{"compound": "C2H6N10O2", "space_group": "P-1", "system": "external pressure of 4.5 GPa", "method": "HLE16", "conduction-band effective mass [m0]": 3.19}
{"compound": "NbNi5RuW", "space_group": "Pmm2", "method": "SG4", "electronic density of states near the Fermi level (within about 0.2 eV) [states/eV per atom]": 1.246}
{"compound": "CHf2Pt6", "space_group": "Fm-3m", "method": "vdW-DF-cx", "electronic density of states near the Fermi level (within about 0.2 eV) [states/eV per atom]": 0.683}
{"compound": "C5H4N2O2", "space_group": "P2_1/m", "system": "-1% [010] uniaxial strain", "method": "LDA", "theoretical energy band gap [eV]": 2.67}
{"compound": "Co3CrTe4", "space_group": "P-43m", "method": "MACE-MPA-0 (machine-learned potential)", "enthalpy of formation [eV per atom]": -0.01}
{"compound": "Sc2SbS", "space_group": "Pmmn", "method": "PBEsol", "enthalpy of formation [eV per atom]": -1.43}
{"compound": "UO3", "space_group": "Pm-3m", "method": "PBEsol", "energy relative to the P212121 phase [meV atom⁻¹]": -36.99}
{"compound": "Ba2BiTaO6", "space_group": "R-3", "system": "-2.4% uniaxial strain along [11-20], other dimensions held", "lab value": "Ba2BiTaO6 (R-3): band gap 3.2 eV (film, 40 nm, optical absorption)", "method": "HSE06@PBE", "remark": "doubtful: the cells may differ in a second way, such as a distortion that only some of them made, so their differences needn't come from the stated change", "theoretical minimum vertical band gap [eV]": 3.544}
{"compound": "Br5ClRb2Sn", "space_group": "I4mm", "method": "HSE06", "reflectance R at λ = 589 nm [%]": 8.531, "589 nm refractive index": 1.825, "absorption index k at 589 nm": 0.000, "193 nm refractive index": 2.542, "absorption index k at 193 nm": 0.253}
{"compound": "Ta3Cd2", "space_group": "I4/mmm", "method": "MACE-MPA-0 (machine-learned potential)", "remark": "doubtful: it relaxed to a cell whose proportions differ from the given one's by over 8%; without LO-TO splitting", "maximum zone-center phonon frequency (no LO-TO splitting) [cm⁻¹]": 133}
{"compound": "Ge3SrZn4", "space_group": "P4/mmm", "method": "r²SCAN", "cell volume per atom [Å^3/atom]": 19.2}
{"compound": "Co6NiTi5", "space_group": "Immm", "system": "[010], [100] shear strain component = +2.25%", "method": "PBEsol", "electronic density of states near the Fermi level (within about 0.4 eV) [states/eV per atom]": 0.807, "E_strain [meV atom⁻¹]": 1.372, "τ [GPa]": 1.614}
{"compound": "γ-N3Nb4", "system": "+0.75% [110] uniaxial strain", "method": "PBEsol", "electronic density of states near the Fermi level (within about 0.2 eV) [states/eV per atom]": 0.409, "E_strain [meV atom⁻¹]": 0.682, "σ (uniaxial, tension positive) [GPa]": 2.687}
{"compound": "In2AlN2As", "space_group": "P3m1", "method": "PBEsol+D3(BJ)", "remark": "doubtful: it includes the strain energy of another functional's geometry", "enthalpy of formation [eV per atom]": -0.17}
{"compound": "LaMgPd2", "space_group": "R-3m", "method": "PET-MAD-S 1.6 (machine-learned potential)", "bulk elastic modulus [GPa]": 62}
{"compound": "HfSe4Sn", "space_group": "P-42c", "method": "SevenNet-l3i5 (machine-learned potential)", "cell volume per atom [Å^3/atom]": 33.9}